First-principles data

When NiVTe2 [Pmna] is calculated with r²SCAN, the enthalpy of formation is -0.4 eV per atom.

When a Ru5Ir4(301) slab [I4/mmm] is calculated with r²SCAN, the r²SCAN adsorption energy E_ads of molecularly adsorbed N2 is -0.66 eV.

When a Ca3Ni4Ge4(100) slab [Immm] (nonmagnetic calculation) is calculated with r²SCAN, the surface energy per unit area is 0.9 J m⁻².

We ran r²SCAN on an Y3CBi(110) slab [Cmmm] and found that its workfunction is 3.1 eV.

When a vanadium-on-C substitution in C6H12O [Pc] is calculated with the study of a defect in DD-RSH-CAM (with r2SCAN+rVV10's lattice and size correction), the donor ionisation energy EC − ED calculated with DD-RSH-CAM is 6.86 eV, the defect acceptor level above the VBM (DD-RSH-CAM) is 5.82 eV and the DD-RSH-CAM depth of the defect's deepest level from the nearer band edge is 4.04 eV.

We ran RPBE on a ScIn2(131) slab [Cmmm] (remark: on (131), next to In and Sc) and found that its RPBE energy of H2 fragments coadsorbed on neighboring sites is -0.32 eV.

We ran r²SCAN on a Co_i center in Hf5Al2C3 [R-3m] and found that its Eb of one added Co atom is 0.04 eV, its excess volume of the cell with one added Co atom over the pristine cell is 4.1 Å3 and its M_tot(host cell + one Co atom) − M_tot(host cell) is 1.42 μB.

When CaPt [R-3m] is calculated with r2SCAN+rVV10, the enthalpy of formation is -0.7 eV per atom.

When monoclinic Cu2GeS3 [Cc] is calculated with HSEsol, the enthalpy of formation is -0.5 eV per atom. Measurements on it find a formation enthalpy of -213.7 kJ/mol (298 K, EMF with Cu4RbCl3I2 solid electrolyte).

We ran HSE on Zn2FeSbO6 [R3] and found that its max. atomic moment is 4.04 μB, its magnetization is 0.00 T and its magnetic energy difference ΔE = E_other − EFM (lowest-energy other order) is -9 meV per magnetic atom.

We ran r²SCAN on Li6Ni7 [R-3m] (remark: the magnetic order is undecided) and found that its net magnetic moment μ is 0.0 μB/atom.

When CoPtO2 delafossite is calculated with r2SCAN+rVV10, the density is 11.72 g/cm^3, the formation energy with respect to competing phases is -124 meV atom⁻¹, the cohesive energy (E_coh) is 5.32 eV per atom and the electronic density of states at the Fermi level N(EF) is 0.10 per eV per atom.